[r2SCAN] rocksalt HLi: average volume per atom = 8.0 Å3/atom; vs experiment: volume 8.16 Å³/atom (diffraction)